Task: estimate the PET-OMAD-S (machine-learned potential) result for cubic indium mononitride.
Answer: modulus of rigidity (Hill average) 51.67 GPa, E_VRH 136.9 GPa, total energy per atom referenced to the wurtzite (B4) structure 8.17 meV atom⁻¹, Poisson's ratio (Hill) 0.325, empirical Vickers hardness estimate 7.803 GPa and longitudinal sound speed in the polycrystalline material 5.383 km/s
Experimentally, InN (P63mc) has a nanoindentation hardness of 8.8 GPa (295 K, nanoindentation on the basal faces).